First-principles data

When RuN3O3Br (P63mc) (on the lattice of FeN3O3Br) is calculated with rVV10 (remark: doubtful), the hole effective mass (harmonic mean over directions) is 2.212 m_0.

When PuRh2Si2 (I4/mmm) (+2% biaxial strain in the (100) plane) is calculated with TASK (remark: not the ground state), the theoretical electronic band gap is 0.0 eV.

We ran PET-OMat-S (machine-learned potential) on Nb3Si2 (P4/mbm) (-2% biaxial strain in the (110) plane) and found that its strain energy per atom is 13.51 meV per atom and its mean biaxial stress (tension positive) is -6.900 GPa.

When MgSn5Se6 (C2/m) is calculated with PBEsol, the formation energy from the elements is -0.6 eV/atom.

When Mn2AlIn (P4/mmm) is calculated with SevenNet-0 (machine-learned potential), the atomic volume is 16 Å³/atom.

When orthorhombic Cr2B (+4.5% uniaxial strain along [100], other dimensions held) is calculated with PBEsol, the strain energy per atom is 31.00 meV per atom and the uniaxial stress (tension positive) is 23.00 GPa.

When Fe3PtNi2 (P3m1) (on the lattice of Ru3PtNi2) is calculated with r²SCAN, the density of states within about 0.2 eV of the Fermi energy is 1.019 states/eV per atom, the spin polarisation near the Fermi level is -69.60 %, the highest spin magnetic moment among all atomic sites is 3.090 μB and the orbital contribution to the magnetic moment of the most magnetic element is 0.056 μB.

When TiCo4Cu (F-43m) (on the lattice of TiCo4Pt) is calculated with r²SCAN (remark: doubtful), the density of states within about 0.2 eV of the Fermi energy is 0.967 states/eV per atom, the spin polarisation near the Fermi level is -50.67 %, the VRH shear modulus G is 58.38 GPa, the E_VRH is 155.6 GPa, the c11 is 211.0 GPa and the c12 is 127.1 GPa.

When ZnSnAsP (I212121) (+3.6% uniaxial strain along [100], other dimensions held) is calculated with PBEsol, the strain energy per atom is 8.708 meV per atom and the uniaxial stress (tension positive) is 3.375 GPa.

We ran rev-vdW-DF2 on Al2Se3S2 (Cm) and found that its electron effective mass m* is 0.26 m_0.

We ran LDA on Co8Ge (I4/mmm) (remark: doubtful: it includes the strain energy of another functional's geometry) and found that its formation energy from the elements is -0.1 eV/atom.

We ran HSE06 on LaNiAs (P63/mmc) and found that its density of states within about 0.2 eV of the Fermi energy is 0.164 states/eV per atom.

When AgCuHgSnSe4 (Aem2) is calculated with r²SCAN, the theoretical electronic band gap is 0.0 eV.

When Ta2AsP (Imm2) (Imm2 order with 33% unlike pairs) is calculated with r²SCAN, the density of states within about 0.4 eV of the Fermi energy is 0.184 states/eV per atom and the energy relative to the Imm2 ordering with 17% unlike pairs is -1.264 meV per atom.

When WNi (Pmma) is calculated with PBEsol, the formation energy from the elements is 0.0 eV/atom.

We ran r²SCAN on Cr3VAl4 (P4/mmm) and found that its magnetization M is 1.4 μ_B/atom.

When Zr2CoZn (P4/mmm) (on the lattice of Ti2CoZn) is calculated with r²SCAN, the theoretical electronic band gap is 0.0 eV.

When Sr2IrGe (R3m) is calculated with MACE-MPA-0 (machine-learned potential), the min. optical phonon freq. at Γ (imag. as negative) is 72.49 cm^-1.

When Y2Co3RhB4C2 (C222) is calculated with TM (remark: doubtful: the average over energy may be far from the value at the Fermi level itself, and can even change the other way), the density of states within about 0.4 eV of the Fermi energy is 0.720 states/eV per atom.

When Ta2MoSi2C5 (P3m1) (P3m1 order with 0% unlike pairs) is calculated with r²SCAN, the atomic volume is 12 Å³/atom.

We ran MACE-MPA-0 (machine-learned potential) on Ca2Ag2MnNi7 (Pm) and found that its compression modulus is 97 GPa.

We ran TASK on S (P3221) (+3% biaxial strain in the (11-20) plane) and found that its hole effective mass (harmonic mean over directions) is 1.512 m_0.

When InAl4N4As (I-4) is calculated with HSE06, the electron effective mass m* is 0.24 m_0.

When Sr9Cd4Bi9 (Pbam) (+2% biaxial strain in the (010) plane) is calculated with optB88-vdW, the density of states within about 0.4 eV of the Fermi energy is 0.313 states/eV per atom, the strain energy per atom is 4.895 meV per atom and the mean biaxial stress (tension positive) is 1.035 GPa.

When Y2Cr2B3 (C2/m) is calculated with vdW-DF3-opt1, the density of states within about 0.2 eV of the Fermi energy is 0.658 states/eV per atom.

When In6AlP5Sb2 (R3m) (+1.2% biaxial strain in the (0001) plane) is calculated with r²SCAN, the a is 4.305 angstrom, the lattice parameter c is 73.12 angstrom, the density ρ is 4.731 g cm⁻³, the avg. NN distance r_NN is 2.583 angstrom, the shortest Sb nearest-neighbour distance is 2.656 angstrom and the maximum distance from Sb to its first-shell neighbors is 2.825 angstrom.

We ran vdW-DF2 on TiNi3SiGe (P-6m2) (at 2 GPa) and found that its theoretical electronic band gap is 0.0 eV.

We ran HSE06 on α-BiFeO3 (+3.6% shear strain between [1-100] and [11-20]) and found that its theoretical electronic band gap is 3.5 eV.

When La2Cu6Ga (P-3m1) is calculated with PBEsol, the atomic volume is 17 Å³/atom.

We ran PET-OMAD-S (machine-learned potential) on Zr2RuPt3Si4 (P-4m2) and found that its compression modulus is 185 GPa.

We ran PET-OMAD-S (machine-learned potential) on PtTi (P4/mmm) and found that its atomic volume is 15 Å³/atom. Measurements on PtTi (Pm-3m) find a volume of 16.26 Å³/atom (diffraction).

We ran PBE0 on Rb2CaMgSb2 (Ima2) (remark: doubtful: it includes the strain energy of another functional's geometry) and found that its energy relative to the ordered P-4m2 structure is 2.824 meV per atom.